Calculated properties

Formula; Space group; Method; Remark; Result; experiment
wurtzite-stannite copper cadmium germanium sulfide; -; optB86b-vdW; -; ΔEf -0.44 eV/atom; -
C₂GeTi₃ MAX phase; -; HSE06+D3; -; magnetic moment per atom 0.00 Bohr magnetons per atom; -
rock-salt lanthanum monosulfide; -; PBE0; -; zone-centre transverse optical phonon frequency 265 cm^-1; -
zinc telluride; -; revTPSS; -; ΔEf -0.35 eV/atom; formation enthalpy -117.6 kJ/mol
rock-salt vanadium nitride; Fm3̄m, cubic; DFT (PBE); -; calculated VBM–CBM gap 0.00 eV; band gap 0 eV (NaCl type, a metal, no gap)
DyVO4; I41/amd; revTPSS; 4f levels left out; calculated VBM–CBM gap 3.04 eV; band gap 3.65 eV (powder, diffuse reflectance)
h-yttrium manganite; P6₃cm, hexagonal; DFT-LDA; -; Mn spin moment 2.91 μ_B; ordered moment 3.3 μB (for Mn, 10 K, neutron powder diffraction)
BaHgS₂; Pmc2₁, orthorhombic; r²SCAN0; -; calculated VBM–CBM gap 2.85 eV; -
thulium nickel borocarbide; I4/mmm, tetragonal; BLYP; 4f moments left out; magnetic moment per atom 0.00 Bohr magnetons per atom; -
alpha-strontium phosphate; -; DFT (PBE); -; bulk modulus K 81 GPa; bulk modulus 89.5 GPa (powder, room-temperature synchrotron XRD in multianvil press to 20 GPa)
BiTaO4; Pnna; r²SCANh; -; calculated VBM–CBM gap 4.37 eV; BiTaO4 (P-1): band gap 3.06 eV (powder, UV-vis diffuse reflectance)
vulcanite copper monotelluride; Pmmn, orthorhombic; r²SCANh; -; "a-axis lattice constant 3.205 Å; lattice constant b 4.042 Å; cell parameter along the c axis 7.331 Å"; a = 3.149, b = 4.086, c = 6.946 Å (on the paper's own axes)